SiIn (space group I4̄m2, #119) was studied in PBE+D3(BJ) (remark: doubtful: it includes the strain energy of another functional's geometry), where its enthalpy of formation equals 0.39 eV/atom.
Au3Sn2Bi2 (space group Cm) (at 9 GPa) was studied in r2SCAN, where its D(E) averaged from about 0.2 eV below to about 0.2 eV above EF equals 0.363 states/eV per atom.
wurtzite ZnTe (uniaxially strained by -1% along [0001]) was studied in PBEsol, where its V/N equals 27.8 A^3/atom. Experiment gives unstrained ZnTe (P63mc) a volume of 27.59 Å³/atom (diffraction).
B₂NAs (space group P4̄m2, #115) was studied in GFN1-xTB (tight binding), where its Hill-averaged shear modulus GH equals 168.1 GPa, its E_VRH equals 401.5 GPa, its elastic stiffness constant C11 equals 479.3 GPa, its elastic stiffness constant C12 equals 45.33 GPa and its elastic stiffness constant C13 equals 129.2 GPa.
VW2Mo3C6 (space group P3m1) was studied in MACE-MPA-0 (machine-learned potential), where its softest optical mode frequency at q = 0 (negative if unstable) equals 63.12 cm⁻¹.
NbC (space group P6₃/mmc, #194) (under 10 GPa pressure) was studied in PET-OMat-S (machine-learned potential), where its V/N equals 12.9 A^3/atom. When NbC (Fm-3m) at ambient pressure is measured, the volume is 11.16 Å³/atom (diffraction).
Within rev-vdW-DF2, Al2NAs (space group P3m1) (at 2 GPa) is found to have a calculated density of 4.090 g/cm3, an average nearest-neighbour interatomic distance of 2.204 angstrom and a first-shell ⟨d⟩ at the Al site of 2.207 angstrom.
Within PBEsol, InGaAlP₃ (space group P3m1, #156) ((0001) in-plane biaxial strain of -2%) is found to have a lattice strain Δd/d0 of the (0001) planes of 1.112 %.
Within SevenNet-0 (machine-learned potential), Sc₃AlO₆ (space group R3, #146) is found to have a softest optical mode frequency at q = 0 (negative if unstable) of 203.9 cm⁻¹.
AlGaO₃ (space group R3̄, #148) was studied in HSE06@PBE, where its computed electronic band gap equals 5.88 eV. Experimentally, AlGaO3 (alloy, R-3c) has a band gap of 6.45 eV (film, XPS energy-loss onset).
Within LDA, MgNiZn (space group Imma, #74) is found to have a V/N of 13.7 A^3/atom.
AuCu₃Sn₄ (space group Pmma, #51) was studied in r2SCAN, where its D(E) averaged from about 0.4 eV below to about 0.4 eV above EF equals 0.323 states/eV per atom.
La₂Ag₄AlGa (space group R3̄m, #166) was studied in PBE, where its V/N equals 22.7 A^3/atom.
In3GaAl2N6 (space group P3m1) (-2.4% biaxial strain in the (11-20) plane) was studied in PBEsol, where its unit-cell edge length a equals 3.283 angstrom, its unit cell dimension c equals 15.99 angstrom, its calculated density equals 6.006 g/cm3, its average nearest-neighbour interatomic distance equals 1.955 angstrom, its distance from gallium to the closest atom in its first coordination shell equals 1.902 angstrom and its maximum first-shell Ga–neighbour separation r_max equals 2.007 angstrom.
A freestanding sheet of PtSe₂ (+0.5% in-plane uniaxial strain perpendicular to the shortest lattice vector) was studied in r2SCAN, where its E_vac − E_VBM equals 5.95 eV.
SnGe (space group Pm) (+3.38% shear strain between [010] and [001]) was studied in rSCAN, where its D(E) averaged from about 0.4 eV below to about 0.4 eV above EF equals 0.060 states/eV per atom.